Ru2VGe (Fm-3m) was studied in OFR2, where its cell length a equals 5.963 Å.

Within DFT-PBEsol, YSi2 (P6/mmm) is found to have a cell length a of 4.067 Å and a unit-cell parameter c of 3.892 Å. Experiment gives YSi2 (P6/mmm) a = 3.83, c = 4.14 Å (diffraction).

Within B3LYP, In₅RhCe (P4/mmm, No. 123) is found to have a cell length a of 4.768 Å and a unit-cell parameter c of 7.715 Å. When In5RhCe (P4/mmm) is measured, a = 4.652, c = 7.544 Å (single crystal, single-crystal X-ray diffraction).

Within r2SCANh, orthorhombic germanium disulfide (Fdd2, No. 43) is found to have a cell length a of 11.197 Å, a cell length b of 22.659 Å and a unit-cell parameter c of 7.876 Å. In the lab, it shows a = 11.66, b = 22.34, c = 6.86 Å (diffraction, on the paper's own axes).

Within optB86b-vdW, MnNi (P4/mmm) is found to have a cell length a of 2.525 Å and a unit-cell parameter c of 3.564 Å. In the lab, it shows a = 2.61, c = 3.49 Å (diffraction).

1T-titanium diselenide was studied in DFT (LDA), where its cell length a equals 3.439 Å and its unit-cell parameter c equals 5.798 Å. Measurements on it find a = 3.548, c = 5.988 Å (trigonal C6, 298 K).

A15 Nb3Pb (Pm-3n) was studied in optB88-vdW, where its cell length a equals 5.366 Å. In experiments on Nb3Pb (Pm-3n), a = 5.27 Å (Cr3Si type).

Within DFT-PBE, AlB2-type scandium diboride is found to have a cell length a of 3.142 Å and a unit-cell parameter c of 3.525 Å. When it is measured, a = 3.146, c = 3.518 Å (hexagonal).

Within revTPSS, L12 Pd₃Fe is found to have a cell length a of 3.831 Å. In the lab, it shows a = 3.848 Å (L1_2).

iron oxychloride (FeOCl) (Pmmn, No. 59) was studied in DFT-PBE, where its cell length a equals 3.378 Å, its cell length b equals 3.694 Å and its unit-cell parameter c equals 8.907 Å. Experimentally, it has a = 3.79 Å (on the paper's own axes).

Within HSE06+D3, molybdenum sesquisulfide (Mo₂S₃) (P2₁/m, No. 11) is found to have a cell length a of 5.975 Å, a cell length b of 3.145 Å, a unit-cell parameter c of 8.508 Å and a β of 102.23 deg.

Within r2SCAN+D3, ZnHoCsTe₃ (Cmcm, No. 63) is found to have a cell length a of 4.366 Å, a cell length b of 16.806 Å and a unit-cell parameter c of 11.576 Å. Experimentally, it has a = 4.376, b = 16.721, c = 11.582 Å (153 K, X-ray diffraction, on the paper's own axes).

Within DFT-PBEsol, zinc-blende ZnS (F-43m) is found to have a cell length a of 5.357 Å. When it is measured, a = 5.41 Å (cubic, 300 K).

Within SCAN, rhombohedral bismuth triiodide is found to have a cell length a of 7.656 Å and a unit-cell parameter c of 21.430 Å. Experiment gives it a = 7.525, c = 20.72 Å (rhombohedral layered, hexagonal setting, X-ray diffraction).

stannite-type copper zinc germanium selenide was studied in r2SCANh, where its cell length a equals 5.573 Å and its unit-cell parameter c equals 11.189 Å. As measured, Cu2ZnGeSe4 (I-42m) has a = 5.61 Å (reported as stannite, Cu/Zn disorder likely, X-ray diffraction).

Within DFT-PBEsol, BeI2 (I41/acd) is found to have a cell length a of 12.415 Å and a unit-cell parameter c of 21.068 Å. Experiment gives it a = 12.19, c = 21.325 Å (diffraction).